Calculated properties

1. Sb2InP3 (space group P-6m2): PET-MAD-S 1.6 (machine-learned potential) formation energy 0.25 eV per atom
2. ScInSi2O7 (space group C2): LDA hole mass (harmonic mean over directions) 2.165 m_e, shear modulus (Hill average) 69.27 GPa, Young's modulus (Hill average) 183.5 GPa, highest zone-centre vibration of the computed cell 1147 cm⁻¹, energy of mixing from In2Si2O7 and Sc2Si2O7 in the C2/m structure 4.261 meV/atom
3. LiRuSn4 (space group I4/mcm), neutral Li-on-Ru antisite (Li_Ru), 24-atom cell, from the pure elements: SevenNet-l3i5 (machine-learned potential) formation energy 0.62 eV
4. Mg2Hg3STe4 (space group Cm), neutral Mg vacancy (next to 4 Te), 30-atom cell: HSE03 net spin moment of the cell 1.998 μB, largest spin moment on one atom 0.177 μB
5. CuCo2S4 (space group I41/amd), neutral missing Cu atom (V_Cu), 28-atom cell, from the pure elements: GGA-PBE formation energy 1.29 eV
6. B20 CoSi (space group P213), Ge on the Si site (Ge_Si), 1 in 16: LAK (remark: doubtful: it includes the strain energy of another functional's geometry) substitution energy 1.01 eV
7. InAl3As2P2 (space group C2): GGA-PBEsol density 3.722 g/cm³, mean distance to the nearest neighbour 2.412 Å, lattice constant a 12.63 Å, lattice constant b 5.669 Å, lattice constant c 5.670 Å, β of the conventional cell 116.5 °
8. NaCl-type MgTe: HSEsol computed smallest direct gap 2.845 eV [measured: MgTe (zincblende, F-43m): band gap = 3.4 eV (direct, low temperature)]
9. 2H-SnS2, two-dimensional crystal, 2 layers: HSE06@PBE ionization potential 7.29 eV [measured: SnS2 (P-3m1): ionisation energy = 6.44 eV (single crystal, 300 K, slight surface contamination, possible band bending, XPS)]
10. ZnSe, neutral native Zn interstitial (Zn_i), 32-atom cell, Se-rich: PET-OMat-S (machine-learned potential) formation energy 4.04 eV
11. alpha-NiS: GGA-PBEsol lattice constant a 3.406 Å, lattice constant c 5.075 Å, density 5.912 g/cm³, mean distance to the nearest neighbour 2.340 Å, shortest distance between two atoms 2.340 Å [measured: a = 3.42, c = 5.3 Å (β, B8), density = 5.5 g/cm³ (NiAs type)]
12. beta-TaNO (space group P21/c), (010) surface, 10.1 Å film: r²SCAN+D3(BJ)-ATM computed smallest direct gap 0.916 eV [measured: bulk TaNO (P21/c): smallest direct gap = 2.67 eV (powder, optical)]
13. Co4Ag3Pd (space group R-3m): EAM (force field) shear modulus (Hill average) 54.51 GPa, Young's modulus (Hill average) 147.5 GPa, elastic constant C11 253.8 GPa, elastic constant C12 128.4 GPa, elastic constant C13 115.2 GPa, elastic constant C33 274.1 GPa
14. NiBrI (space group R3m), neutral I-on-Br antisite, 24-atom cell, from the pure elements: rev-vdW-DF2 formation energy 0.26 eV
15. CuPt-ordered InAlP2 (space group R3m), neutral missing P atom (V_P) (next to 1 Al and 3 In), 28-atom cell: PW91 computed widest gap near the Fermi level 1.375 eV, computed gap between filled and empty levels 0.000 eV [measured: Al0.5In0.5P (alloy, F-43m): smallest direct gap = 2.61 eV (film, 6e+17 carriers per cm³, p-type cladding layer in laser structure, photoreflectance)]
16. Li (space group Fm-3m), (001) surface, 17.2 Å film: GGA-PBEsol surface energy 0.52 J/m²
17. ScInAl2O6 (space group R3): SevenNet-l3i5 (machine-learned potential) transverse speed of sound in a polycrystal 4.294 km/s, elastic Debye temperature 650.0 K
18. orthorhombic SrCuO2: MACE-MPA-0 (machine-learned potential) volume 14.7 Å³ per atom
19. Mg2SnSiN4 (space group I-4), (100) face, 11.8 Å film: LDA electron affinity 5.11 eV
20. PtNiSi2 (space group P4mm), (110) surface, 6.9 Å film: GGA-PBEsol work function 5.03 eV
21. KEuAu2Al2 (space group Cm): r²SCAN+D3(BJ) (remark: doubtful) density of states within about 0.4 eV of the Fermi level 0.756 states/eV per atom, spin polarisation near the Fermi level 53.26 %
22. fluorite-type CoSi2: r²SCAN formation energy -0.41 eV per atom [measured: formation enthalpy = -24.6 kcal/mol, or -0.356 eV/atom (298 K)]
23. Al6P5As (space group P3m1), neutral P vacancy (site 2 of 5), 48-atom cell: LDA (remark: doubtful: the moment doesn't fit the electron count, so bands are partly filled on this k-mesh) net spin moment of the cell 0.572 μB, largest spin moment on one atom 0.035 μB
24. Ce3HfO8 (space group Pm-3m): HSEsol computed band gap 3.62 eV
25. Ga2Al2As3Sb (space group R3m), neutral Al-on-Ga antisite (Al_Ga) (next to 4 As), 32-atom cell, from the pure elements: PW91 (remark: doubtful: it includes the strain energy of another functional's geometry) formation energy -0.34 eV
26. InAl2Sb3 (space group P3m1), (11-20) surface, 6.6 Å film: PW91 (remark: doubtful: it includes the strain energy of another functional's geometry) surface energy 0.50 J/m²
27. Mo6GaSb (space group Pm-3), neutral Mo-on-Ga antisite (Mo_Ga), 32-atom cell, from the pure elements: GGA-PBEsol (remark: doubtful: it includes the strain energy of another functional's geometry) formation energy 1.53 eV
28. BiSbTe3, neutral Sb-on-Bi antisite (Sb_Bi) in a sheet, 35-atom cell: HSE03 electron affinity 4.51 eV
29. zinc-blende BeSe (space group F-43m), neutral native Se interstitial (Se_i), 32-atom cell: PBE0 computed widest gap near the Fermi level 3.252 eV, computed gap between filled and empty levels 3.252 eV [measured: undoped BeSe (F-43m): band gap = 4.2 eV]
30. CoZn (space group P-6m2), (11-20) face, 6.4 Å film: GGA-PBEsol density of states within about 0.2 eV of the Fermi level 0.842 states/eV per atom, spin polarisation near the Fermi level -55.79 %, largest spin moment on one atom 1.593 μB
31. TiSnSi2O8 (space group P3m1): WC mean electron effective mass 1.01 electron masses
32. L12 Cu3Pt, (111) face, 6.4 Å film: GGA-PBEsol surface energy 1.74 J/m²